With r²SCAN+U, we obtain for Ba2LaFeO6 [Fm-3m] (remark: without LO-TO splitting) a maximum zone-center phonon frequency (no LO-TO splitting) of 675 cm^-1.
With r²SCAN+rVV10, we obtain for Bi2Ge3Te6 [R3m] (remark: without LO-TO splitting) a maximum zone-center phonon frequency (no LO-TO splitting) of 188 cm^-1.
With r²SCAN, we obtain for beta-GaCo (remark: without LO-TO splitting) a maximum zone-center phonon frequency (no LO-TO splitting) of 244 cm^-1.
With r²SCAN, we obtain for Hf6Pt7Al16 [Fm-3m] (remark: without LO-TO splitting) a maximum zone-center phonon frequency (no LO-TO splitting) of 413 cm^-1.
With r²SCAN+rVV10, we obtain for C₆H₈MnO₄S₂ [P2₁2₁2] (remark: without LO-TO splitting) a maximum zone-center phonon frequency (no LO-TO splitting) of 3092 cm^-1.
Calculations on Al₂CuAsSe₂ [I-4m2] with r²SCAN (remark: without LO-TO splitting) yield a maximum zone-center phonon frequency (no LO-TO splitting) of 406 cm^-1.
With r²SCAN, we obtain for EuSbO₄ [P2₁/c] (remark: without LO-TO splitting) a maximum zone-center phonon frequency (no LO-TO splitting) of 766 cm^-1.
Calculations on BaGeO3 [P-62m] with r²SCAN (remark: without LO-TO splitting) yield a maximum zone-center phonon frequency (no LO-TO splitting) of 848 cm^-1.
Calculations on TiCaBaO₄ [P2₁/m] with r²SCAN (remark: has imaginary modes; without LO-TO splitting) yield a maximum zone-center phonon frequency (no LO-TO splitting) of 803 cm^-1.
With r²SCAN+U, we obtain for Ni₂ZnAgF₈ [C2/m] (remark: without LO-TO splitting) a maximum zone-center phonon frequency (no LO-TO splitting) of 515 cm^-1.
Calculations on Ag2MnGeTe4 [I-42m] with r²SCAN+rVV10 (remark: without LO-TO splitting) yield a maximum zone-center phonon frequency (no LO-TO splitting) of 221 cm^-1.
Measurements on WBaO4 (scheelite, I41/a) find a highest zone-centre phonon of 926 cm⁻¹ (single crystal, 300 K, Raman scattering). Calculations on WBaO₄-II with r²SCAN (remark: without LO-TO splitting) yield a maximum zone-center phonon frequency (no LO-TO splitting) of 924 cm^-1.
Calculations on pyrochlore In₂Pt₂O₇ with r²SCAN (remark: without LO-TO splitting) yield a maximum zone-center phonon frequency (no LO-TO splitting) of 748 cm^-1.
Calculations on MnNaK₂F₆ [I4/mmm] with r²SCAN+U (remark: has imaginary modes; without LO-TO splitting) yield a maximum zone-center phonon frequency (no LO-TO splitting) of 579 cm^-1.
With r²SCAN, we obtain for HfSc₂MgS₆ [R3] (remark: without LO-TO splitting) a maximum zone-center phonon frequency (no LO-TO splitting) of 360 cm^-1.
As measured, SnS2 (P-3m1) has a highest zone-centre phonon of 339 cm⁻¹ (single crystal, room-temperature far-infrared reflectivity). Calculations on berndtite (SnS₂) [P-3m1] with r²SCAN+rVV10 (remark: without LO-TO splitting) yield a maximum zone-center phonon frequency (no LO-TO splitting) of 344 cm^-1.
With r²SCAN, we obtain for PtCuAgF₆ [P4₂nm] (remark: has imaginary modes; without LO-TO splitting) a maximum zone-center phonon frequency (no LO-TO splitting) of 517 cm^-1.
With r²SCAN+rVV10, we obtain for PdBr2 [C2/c] (remark: without LO-TO splitting) a maximum zone-center phonon frequency (no LO-TO splitting) of 264 cm^-1.
Calculations on Cu2O3 [Cmmm] with r²SCAN (remark: without LO-TO splitting) yield a maximum zone-center phonon frequency (no LO-TO splitting) of 702 cm^-1.
With r²SCAN, we obtain for ScV3O9 [C2/c] (remark: without LO-TO splitting) a maximum zone-center phonon frequency (no LO-TO splitting) of 1037 cm^-1.
With r²SCAN, we obtain for K₂CuC₂O₆ [Fdd2] (remark: without LO-TO splitting) a maximum zone-center phonon frequency (no LO-TO splitting) of 1548 cm^-1.
With r²SCAN+U+rVV10, we obtain for CoSeO4·5H2O [P-1] (remark: without LO-TO splitting) a maximum zone-center phonon frequency (no LO-TO splitting) of 3662 cm^-1.
Calculations on Na3RuH7 [P42/mnm] with r²SCAN (remark: without LO-TO splitting) yield a maximum zone-center phonon frequency (no LO-TO splitting) of 2084 cm^-1.
With r²SCAN+U, we obtain for Sr2YWO6 [C2/m] (remark: without LO-TO splitting) a maximum zone-center phonon frequency (no LO-TO splitting) of 808 cm^-1.
Calculations on AuSrO₂ [Pmma] with r²SCAN (remark: has imaginary modes; without LO-TO splitting) yield a maximum zone-center phonon frequency (no LO-TO splitting) of 571 cm^-1.
With r²SCAN, we obtain for BiCaSbO₆ [P-31c] (remark: without LO-TO splitting) a maximum zone-center phonon frequency (no LO-TO splitting) of 647 cm^-1.
With r²SCAN, we obtain for Cr₃Ba₂As₂O₂ [I4/mmm] (remark: without LO-TO splitting) a maximum zone-center phonon frequency (no LO-TO splitting) of 436 cm^-1.
Calculations on Ca3Gd4O9 [R3] with r²SCAN (remark: without LO-TO splitting) yield a maximum zone-center phonon frequency (no LO-TO splitting) of 642 cm^-1.
With r²SCAN, we obtain for RhLaSrO₄ [I4mm] (remark: has imaginary modes; without LO-TO splitting) a maximum zone-center phonon frequency (no LO-TO splitting) of 641 cm^-1.
Calculations on Bi₂PdCs₂ [Cmcm] with r²SCAN+rVV10 (remark: without LO-TO splitting) yield a maximum zone-center phonon frequency (no LO-TO splitting) of 194 cm^-1.
Calculations on ordered Ag₂Se₀.₅S₀.₅ [P4mm] with r²SCAN (remark: without LO-TO splitting) yield a maximum zone-center phonon frequency (no LO-TO splitting) of 277 cm^-1.
Calculations on V₂Nb₂BaO₁₁ [R-3m] with r²SCAN (remark: has imaginary modes; without LO-TO splitting) yield a maximum zone-center phonon frequency (no LO-TO splitting) of 1021 cm^-1.